Relaxed structures from a DFT study of Ru on Bi's site in Bi2Te3 (R-3m)

They can include metastable forms and reference structures, such as a clean host or a free molecule. Learned potentials proposed many of the starting structures, and made any amorphous part.

A periodic cell (Bi19RuTe30, charge +2, net moment 3 μB), relaxed in DD-RSH-CAM with forces of up to 0.14 eV/Å left:
50
Lattice="-10.9873 3.8061 0 -2.1975 6.3435 -10.4599 -2.1975 -8.8809 -10.4599" pbc="T T T"
Te -4.409 -2.527 -20.909
Bi -8.736 -0.075 -18.917
Bi -13.165 0.008 -18.835
Te -10.943 -1.252 -17.124
Te -6.578 -1.3 -17.113
Te -13.171 2.53 -17.143
Te -8.757 -2.504 -14.254
Te -4.354 -2.486 -14.298
Te -13.181 -2.495 -14.241
Te -10.958 1.27 -14.186
Te -6.567 1.312 -14.238
Te -13.178 5.119 -14.212
Te -8.813 5.093 -14.217
Bi -13.212 -0.016 -12.552
Bi -8.818 0.003 -12.553
Bi -10.982 -3.801 -12.488
Bi -6.563 -3.794 -12.546
Bi -4.41 0.022 -12.503
Bi -6.605 3.795 -12.488
Bi -10.96 3.88 -12.529
Bi -13.194 7.639 -12.483
Te -8.768 -5.08 -10.475
Te -10.966 -1.253 -10.459
Te -4.415 2.524 -10.439
Te -8.797 2.563 -10.425
Te -11.017 6.324 -10.432
Te -6.599 6.34 -10.43
Te -4.378 -4.839 -10.291
Te -6.351 -1.402 -10.278
Te -2.455 -1.364 -10.211
Ru -4.393 -2.534 -8.66
Bi -2.206 -6.351 -8.441
Bi -8.778 -2.494 -8.432
Bi -6.62 1.233 -8.391
Bi -11.029 1.294 -8.397
Bi -2.22 1.246 -8.339
Bi -8.779 5.045 -8.337
Bi -4.38 5.039 -8.349
Te -6.24 -3.647 -7.082
Te -2.546 -3.646 -7
Te -4.444 -0.399 -6.939
Te -8.855 -0.04 -6.651
Te -6.587 3.735 -6.615
Te -11.014 3.769 -6.617
Te -2.191 3.778 -6.618
Te -2.203 -1.216 -3.796
Te -8.785 2.576 -3.775
Te -4.389 2.551 -3.812
Bi -2.218 1.26 -2.084
Bi -6.609 1.32 -2.015

A periodic cell (Bi19RuTe30, charge +1, net moment 2 μB), relaxed in DD-RSH-CAM:
50
Lattice="-10.9873 3.8061 0 -2.1975 6.3435 -10.4599 -2.1975 -8.8809 -10.4599" pbc="T T T"
Te -4.412 -2.523 -20.908
Bi -8.743 -0.031 -18.901
Bi -13.174 0.01 -18.828
Te -10.955 -1.256 -17.123
Te -6.588 -1.294 -17.118
Te -13.185 2.526 -17.128
Te -4.355 -2.48 -14.286
Te -13.179 -2.496 -14.243
Te -8.76 -2.501 -14.248
Te -10.96 1.28 -14.179
Te -6.574 1.319 -14.24
Te -13.174 5.111 -14.209
Te -8.82 5.094 -14.208
Bi -10.988 -3.794 -12.489
Bi -6.558 -3.786 -12.538
Bi -13.197 -0.01 -12.522
Bi -8.807 0.015 -12.546
Bi -4.407 0.006 -12.483
Bi -6.615 3.797 -12.485
Bi -10.967 3.875 -12.508
Bi -13.197 7.633 -12.493
Te -8.778 -5.079 -10.469
Te -10.971 -1.257 -10.473
Te -4.414 2.524 -10.439
Te -8.789 2.557 -10.435
Te -11.007 6.337 -10.437
Te -6.59 6.348 -10.441
Te -4.392 -4.832 -10.299
Te -6.352 -1.425 -10.284
Te -2.439 -1.362 -10.234
Ru -4.389 -2.542 -8.685
Bi -2.207 -6.334 -8.433
Bi -8.741 -2.52 -8.399
Bi -6.614 1.208 -8.391
Bi -2.22 1.236 -8.363
Bi -11.046 1.28 -8.403
Bi -4.385 5.044 -8.353
Bi -8.78 5.054 -8.353
Te -6.241 -3.648 -7.052
Te -2.555 -3.623 -7.019
Te -4.421 -0.417 -6.965
Te -8.848 -0.056 -6.641
Te -6.592 3.727 -6.63
Te -11.009 3.765 -6.637
Te -2.206 3.768 -6.619
Te -2.204 -1.211 -3.798
Te -8.781 2.571 -3.775
Te -4.384 2.553 -3.813
Bi -2.218 1.273 -2.08
Bi -6.599 1.32 -2.014

A periodic cell (Bi19RuTe30, charge -1), relaxed in DD-RSH-CAM with forces of up to 0.14 eV/Å left:
50
Lattice="-10.9873 3.8061 0 -2.1975 6.3435 -10.4599 -2.1975 -8.8809 -10.4599" pbc="T T T"
Bi -8.754 0.016 -18.884
Bi -13.191 0.01 -18.811
Te -10.977 -1.264 -17.109
Te -6.596 -1.284 -17.13
Te -13.191 2.53 -17.132
Te -4.348 -2.49 -14.256
Te -6.567 1.33 -14.25
Te -13.179 -2.492 -14.227
Te -8.746 -2.479 -14.233
Te -13.162 5.115 -14.19
Te -8.839 5.077 -14.202
Te -10.959 1.283 -14.137
Bi -10.983 -3.793 -12.502
Bi -6.553 -3.773 -12.494
Bi -13.185 0.002 -12.46
Bi -8.767 0.026 -12.53
Bi -4.398 0 -12.482
Bi -6.62 3.821 -12.479
Bi -10.983 3.858 -12.457
Bi -13.193 7.65 -12.481
Te -8.788 -5.088 -10.475
Te -10.967 -1.261 -10.486
Te -6.592 6.331 -10.457
Te -4.415 2.531 -10.445
Te -8.795 2.57 -10.444
Te -10.991 6.354 -10.439
Te -4.408 -4.838 -10.299
Te -6.351 -1.421 -10.285
Te -2.418 -1.358 -10.276
Ru -4.383 -2.559 -8.7
Bi -2.211 -6.299 -8.427
Bi -8.727 -2.539 -8.411
Bi -6.61 1.181 -8.394
Bi -2.234 1.205 -8.398
Bi -11.063 1.267 -8.422
Bi -4.394 5.048 -8.359
Bi -8.787 5.059 -8.358
Te -6.246 -3.652 -7.106
Te -2.551 -3.637 -7.049
Te -4.425 -0.424 -7.037
Te -8.86 -0.068 -6.654
Te -11.029 3.752 -6.651
Te -6.598 3.727 -6.634
Te -2.234 3.751 -6.633
Te -2.187 -1.203 -3.768
Te -8.762 2.574 -3.784
Te -4.368 2.566 -3.786
Bi -6.592 1.29 -2.021
Bi -2.207 1.291 -2.049
Te -0.007 0.001 -0.003

A periodic cell (Bi19RuTe30, charge -3), relaxed in DD-RSH-CAM:
50
Lattice="-10.9873 3.8061 0 -2.1975 6.3435 -10.4599 -2.1975 -8.8809 -10.4599" pbc="T T T"
Bi -13.155 -0.079 -18.91
Bi -8.729 0.069 -18.916
Te -10.985 -1.355 -17.168
Te -6.559 -1.273 -17.149
Te -13.188 2.472 -17.142
Te -10.604 1.348 -14.664
Te -8.686 -2.499 -14.285
Te -6.468 1.362 -14.293
Te -8.78 5.125 -14.252
Te -13.127 -2.431 -14.244
Te -4.295 -2.429 -14.186
Te -13.202 5.064 -14.19
Bi -8.762 0.089 -12.727
Bi -11.002 -3.716 -12.569
Bi -11.258 3.376 -12.56
Bi -6.507 -3.784 -12.456
Bi -6.66 3.898 -12.506
Bi -13.172 7.62 -12.479
Bi -4.421 0.046 -12.434
Bi -12.933 0.577 -12.395
Te -13.149 -5.066 -10.488
Te -10.909 -1.213 -10.517
Te -8.819 2.515 -10.506
Te -10.995 6.264 -10.464
Te -6.562 6.343 -10.473
Te -8.766 -5.084 -10.443
Te -4.417 2.561 -10.426
Te -4.38 -4.797 -10.257
Te -6.369 -1.442 -10.194
Te -2.672 -1.458 -10.029
Ru -4.481 -2.568 -8.524
Bi -2.168 -6.283 -8.443
Bi -8.769 -2.578 -8.414
Bi -6.646 1.163 -8.388
Bi -2.256 1.248 -8.366
Bi -11.096 1.28 -8.402
Bi -8.78 5.032 -8.435
Bi -4.383 5.072 -8.372
Te -6.327 -3.706 -6.961
Te -2.563 -3.667 -6.967
Te -4.461 -0.395 -6.944
Te -11.024 3.767 -6.657
Te -8.879 -0.075 -6.632
Te -6.587 3.744 -6.646
Te -2.21 3.784 -6.632
Te -2.154 -1.181 -3.754
Te -8.766 2.57 -3.789
Te -4.319 2.612 -3.773
Bi -6.607 1.189 -2.083
Bi -2.102 1.379 -2.089

A periodic cell (Bi19RuTe30, net moment 1 μB), relaxed in DD-RSH-CAM with forces of up to 0.13 eV/Å left:
50
Lattice="-10.9873 3.8061 0 -2.1975 6.3435 -10.4599 -2.1975 -8.8809 -10.4599" pbc="T T T"
Bi -8.761 -0.001 -18.887
Bi -13.194 0.008 -18.838
Te -10.979 -1.262 -17.125
Te -6.6 -1.295 -17.132
Te -13.19 2.523 -17.143
Te -8.756 -2.491 -14.252
Te -4.353 -2.488 -14.282
Te -13.183 -2.491 -14.236
Te -10.964 1.279 -14.177
Te -6.566 1.323 -14.243
Te -13.167 5.124 -14.223
Te -8.824 5.088 -14.207
Bi -10.984 -3.792 -12.5
Bi -6.567 -3.776 -12.533
Bi -13.195 -0.004 -12.504
Bi -8.799 0.024 -12.549
Bi -4.397 0.011 -12.504
Bi -6.608 3.812 -12.475
Bi -10.972 3.876 -12.511
Bi -13.186 7.646 -12.493
Te -2.212 -8.871 -10.461
Te -8.789 -5.08 -10.479
Te -10.972 -1.258 -10.484
Te -4.411 2.524 -10.453
Te -6.593 6.335 -10.459
Te -8.794 2.56 -10.449
Te -11.005 6.339 -10.444
Te -4.413 -4.847 -10.316
Te -6.356 -1.418 -10.318
Te -2.44 -1.371 -10.247
Ru -4.383 -2.559 -8.716
Bi -2.214 -6.317 -8.434
Bi -8.727 -2.535 -8.414
Bi -6.608 1.196 -8.407
Bi -2.224 1.228 -8.389
Bi -11.061 1.278 -8.414
Bi -4.398 5.05 -8.378
Bi -8.788 5.057 -8.372
Te -6.248 -3.669 -7.048
Te -2.566 -3.633 -7.017
Te -4.412 -0.42 -6.992
Te -8.85 -0.065 -6.653
Te -6.6 3.728 -6.651
Te -11.017 3.766 -6.646
Te -2.229 3.758 -6.642
Te -2.187 -1.215 -3.79
Te -8.768 2.577 -3.784
Te -4.382 2.554 -3.802
Bi -2.213 1.261 -2.08
Bi -6.597 1.308 -2.016
